Computed values

When the (100) face of PrRh2Si2 (space group I4/mmm) (4.0 Å thick layer) is calculated with PBEsol+U, the net moment is 0.43 μB/atom.
When Ag substituting for Pt (site 3 of 3) in Y2Pt3Pd3 (space group Pmmm) (1 in 12) is calculated with rev-vdW-DF2, the density of states within about 0.4 eV of the Fermi level is 0.603 states/eV per atom.
We ran HSE06 hybrid DFT on a (100) film of Rb2AuCuTe2 (about 8 Å thick (on the ordered crystal's own axes), with Tl for the outermost Rb) and found that its share of 589 nm light that the free film absorbs is 12.45 % and its share of 193 nm light that the free film absorbs is 7.366 %.
We ran HISS on Al_V in VOF2 (space group Cc) (1 out of 8) (remark: doubtful: the cell isn't fully relaxed) and found that its theoretical widest gap near the Fermi level is 3.752 eV, its theoretical gap between filled and empty levels is 3.752 eV, its net spin moment of the cell is 6 μB and its largest spin moment on one atom is 0.811 μB.
We ran r2SCAN+SOC on Ir29PtAl6 (space group Cmmm) and found that its density of states within about 0.4 eV of the Fermi level is 0.803 states/eV per atom.
We ran GGA-PBEsol on Rh_Si in Ba3SiO5 (space group I4/mcm) (1 out of 4) and found that its theoretical widest gap near the Fermi level is 1.745 eV and its theoretical gap between filled and empty levels is 0.372 eV.
When a 2D form of HfSSe is calculated with HSE06 hybrid DFT, the electron affinity is 4.93 eV.
When Cu_Mg (14-fold site) in Mg5PdAl (space group P4/mmm) (1 out of 20) is calculated with SevenNet-l3i5 (machine-learned potential), the substitution energy is 0.25 eV.
We ran rVV10 on WMo2ReSe8 (space group Pm) and found that its energy of formation is -0.41 eV/atom.
We ran DFT-LDA on a 2D form of ScOBr (space group Pmmn) (2L) and found that its mean electron mass is 0.99 m_e.
We ran HISS on full-Heusler MnCo2Ge and found that its density of states within about 0.4 eV of the Fermi level is 0.474 states/eV per atom, its spin polarisation near the Fermi level is -41.89 % and its largest spin moment on one atom is 3.756 μB. When it is measured, the ordered moment is 3.25 μB (for Mn, XMCD).
When Hf2Au3 (space group P4/nmm) is calculated with r2SCAN meta-GGA, the density of states within about 0.2 eV of the Fermi level is 0.302 states/eV per atom.
When a neutral I interstitial in Ra2AsI (space group R-3m) (28-atom cell, from the pure elements) is calculated with GGA-PBEsol, the defect formation energy is -0.27 eV.
When Pd5AuIn6 (space group P2/m) is calculated with r2SCAN meta-GGA, the density of states within about 0.4 eV of the Fermi level is 0.282 states/eV per atom.
We ran GGA-PBEsol on Cd2HgZn3Te6 (space group P31m) and found that its theoretical band gap is 0.51 eV.
We ran r2SCAN meta-GGA on Pb_V in ilmenite-type CuVO3 (space group R-3) (1 out of 8) and found that its net spin moment of the cell is 1 μB and its largest spin moment on one atom is 0.312 μB.
When NbAuAl (space group P-6m2) is calculated with HLE17, the density of states within about 0.4 eV of the Fermi level is 0.745 states/eV per atom.
We ran r2SCAN+SOC on Ar_i^0 in CaPt3B (space group P-31m) (30-site supercell) and found that its density of states within about 0.4 eV of the Fermi level is 0.287 states/eV per atom.
When a 2D form of BiTe2Br4 (space group P-1) (2L) is calculated with r2SCAN+D3(BJ), the theoretical band gap is 1.08 eV.
We ran r2SCAN50 on Cd_Mg^0 (site 2 of 3) in Mg3Cd3S5Se (space group Pm) (24-site supercell) and found that its theoretical widest gap near the Fermi level is 4.972 eV and its theoretical gap between filled and empty levels is 4.972 eV.
We ran HLE17 on Te_I in AlICl6 (space group P2_1) (1 out of 6) and found that its net spin moment of the cell is 1 μB and its largest spin moment on one atom is 0.493 μB.
When Sb substituting for Te (site 3 of 4) in Mg3Zn5Se4Te4 (space group Pm) (1 in 8) is calculated with r2SCAN+rVV10 (remark: doubtful: it includes the strain energy of another functional's geometry), the substitution energy is 1.90 eV.
When a (100) film of MgLa2Ga2 (about 8 Å thick (on the ordered crystal's own axes), with Sn for the outermost Ga) is calculated with r2SCAN meta-GGA, the work function is 2.94 eV.
We ran HSE06 hybrid DFT on the (10-11) face of Au2AgZn4 (space group R-3m) (3.7 Å thick layer) and found that its work function is 3.74 eV.